Simulation summary

Within DFT-PBEsol, trigonal ordered Ge0.5Si0.5O2 [P321] ([0001] axis strained uniaxially by -1%) is found to have a strain-induced change in total energy of 0.949 meV/atom and a σ (uniaxial, tension positive) of -1.730 GPa.

Within HSE06@PBE, K3Sb2Cl9 [P321] (-1.5% biaxial strain in the (0001) plane) is found to have a computed min. direct gap of 3.347 eV.

monoclinic PbGe3S4 [Pm] was studied in rev-vdW-DF2 (remark: doubtful), where its electron band mass equals 0.50 mₑ.

Within PBE+D3(BJ), 1T-NbSe2 (-2% (0001) biaxial strain) is found to have an out-of-plane strain ε⊥ for the (0001) orientation of 1.096 %.

Sn4S2SeTe [C2/m] (+0.5% biaxial strain in the (100) plane) was studied in DFT-r2SCAN, where its unit-cell parameter a equals 14.02 Å, its lattice parameter b equals 4.271 Å, its lattice constant c equals 7.359 Å, its ρ equals 5.699 g/cm^3, its nearest-neighbor distance averaged over all atoms equals 2.932 Å and its minimum first-shell coordination distance d_min of Te equals 3.097 Å.

Within PBE+U, monoclinic CuNiAs2O7 [P2_1] is found to have a maximum atom-resolved spin moment of 1.800 μB.

Within DFT-PBEsol, AuCu3-type NdPt3 is found to have a volume per atom of 17.3 Å³/atom. Measurements on it find a volume of 16.72 Å³/atom (diffraction).

Within MACE-MPA-0 (machine-learned potential), rhombohedral In2GaAlSe6 [R3] is found to have a C44 of 9.10 GPa, a ν (Hill average) of 0.391, a longitudinal acoustic velocity (polycrystalline average) of 3.802 km/s, a vt (polycrystal) of 1.610 km/s and a θD from the mean sound velocity of 188.1 K.

orthorhombic RhPtPb4 [Cmme] ([100] axis strained uniaxially by -1%) was studied in DFT-PBE, where its volume per atom equals 23.6 Å³/atom.

monoclinic WTiRu2O8 [P2/m] was studied in DFT-r2SCAN, where its unit-cell parameter a equals 4.751 Å, its lattice parameter b equals 2.863 Å, its lattice constant c equals 9.486 Å, its ρ equals 7.232 g/cm^3, its nearest-neighbor distance averaged over all atoms equals 1.945 Å and its angle between the a and c axes of the conventional cell equals 90.39 °.

Within PET-OMAD-S (machine-learned potential), tetragonal Ti5CoSb2 [I4/mcm] (-1.5% (100) biaxial strain) is found to have a strain-induced change in total energy of 4.955 meV/atom and an avg. in-plane stress (+ = tension) of -3.266 GPa.

Within DFT-PBEsol, monoclinic Cd4CuGaO6 [P2/m] is found to have a ρ of 7.765 g/cm^3, a nearest-neighbor distance averaged over all atoms of 2.119 Å, a unit-cell parameter a of 5.553 Å, a lattice parameter b of 3.285 Å, a lattice constant c of 7.979 Å and an angle between the a and c axes of the conventional cell of 94.12 °.

Within vdW-DF-cx, rock-salt ZnS [Fm-3m] (remark: doubtful: it includes the strain energy of another functional's geometry) is found to have a ΔHf of -0.67 eV atom⁻¹. Measurements on ZnS (F-43m) find a formation enthalpy of -206.1 kJ/mol.

rhombohedral ordered AlP0.25As0.75 [R3m] was studied in PET-OMAD-S (machine-learned potential), where its bulk elastic modulus equals 71 GPa.

Within DFT (LDA), PtGe [R-3m] (remark: doubtful) is found to have a near-Fermi-level density of states (DOS, window half-width ≈ 0.2 eV) of 0.464 states/eV per atom.

orthorhombic MgCu2O3 [Pmmn] (-3% (001) biaxial strain) was studied in DFT-PBEsol, where its unit-cell parameter a equals 3.900 Å, its lattice parameter b equals 9.039 Å, its lattice constant c equals 3.292 Å, its ρ equals 5.706 g/cm^3, its nearest-neighbor distance averaged over all atoms equals 1.922 Å and its minimum first-shell coordination distance d_min of O equals 1.896 Å. Experiment gives MgCu2O3 (Pmmn) a = 4, b = 9.35, c = 3.19 Å (diffraction, on the paper's own axes).